Computed values

HfPd₂Sr [P4/mmm] was studied in HSEsol, where its calculated VBM–CBM gap equals 0.0 eV.
Ti₅Zn [P6̄m2] was studied in GGA-PBEsol, where its DOS within ~0.2 eV of E_F equals 0.984 states/eV per atom, its Voigt–Reuss–Hill shear modulus equals 19.99 GPa, its Young's modulus (Voigt–Reuss–Hill average) equals 56.60 GPa, its single-crystal elastic constant C11 equals 142.8 GPa, its single-crystal elastic constant C12 equals 103.2 GPa and its single-crystal elastic constant C13 equals 78.67 GPa.
Al₃As₂P [Imm2] was studied in GGA-PBEsol, where its V/N equals 22 A^3/atom.
Within HSE06, BiCuSSi [R3m] is found to have a calculated lowest direct bandgap of 1.162 eV.
Within PET-MAD-S 1.6 (machine-learned potential), CsCl-type barium telluride (under an applied pressure of 6 GPa) is found to have a V/N of 33 A^3/atom. Experimentally, BaTe (Fm-3m) at ambient pressure has a volume of 42.62 Å³/atom (diffraction).
Hg2SeTe [P3m1] (on the lattice of Cd2SeTe) was studied in SG4, where its calculated VBM–CBM gap equals 0.0 eV.
Within HSE06, PbBiO2F [P21/m] (+1.5% uniaxial strain along [001], other dimensions held) is found to have a calculated VBM–CBM gap of 3.3 eV.
Within SCAN, PtTa [R3̄m] (remark: doubtful: it includes the strain energy of another functional's geometry) is found to have an energy difference ΔE with respect to the P4/mmm phase of 397.8 meV per atom.
Ga3AlP2Sb2 [R3m] (+1.2% uniaxial strain along [11-20]) was studied in HSE06, where its calculated lowest direct bandgap equals 0.174 eV.
Within LDA, ScIn2AlN4 [R-3m] is found to have a conduction-band effective mass of 0.50 m_0.
Within r2SCAN-L, CN₄Nb₄V [P6̄m2] is found to have a DOS within ~0.2 eV of E_F of 0.319 states/eV per atom.
Within SevenNet-l3i5 (machine-learned potential), AsF₃O₄Sn₃ [R3] is found to have a Voigt–Reuss–Hill shear modulus of 3.94 GPa, a Young's modulus (Voigt–Reuss–Hill average) of 10.08 GPa, a single-crystal elastic constant C11 of 12.29 GPa, a single-crystal elastic constant C12 of 0.94 GPa, a single-crystal elastic constant C13 of 3.38 GPa and a single-crystal elastic constant C33 of 39.51 GPa.
SSeZr [R3̄m] was studied in r2SCAN+D3(BJ) (remark: without LO-TO splitting), where its highest-frequency Γ mode without LO–TO splitting equals 330 cm⁻¹.
AlIn₄P₅ [Imm2] was studied in PET-OMAD-S (machine-learned potential), where its Voigt–Reuss–Hill shear modulus equals 32.05 GPa, its Young's modulus (Voigt–Reuss–Hill average) equals 83.07 GPa, its Γ-point frequency of the computational cell's topmost phonon branch equals 407.3 cm⁻¹, its Poisson's ratio (Voigt–Reuss–Hill average) equals 0.296, its empirical-model Hv equals 4.839 GPa and its longitudinal wave speed c_L in a polycrystal equals 5.023 km/s.
Within MACE-MPA-0 (machine-learned potential), Ca₂FP [Pmmn] (biaxial ε_∥ = +2%, (001) plane) is found to have a V/N of 22 A^3/atom.
Ba₂Cu₂HfSe₅ [C2/m] was studied in GGA-PBEsol, where its bulk modulus equals 52 GPa.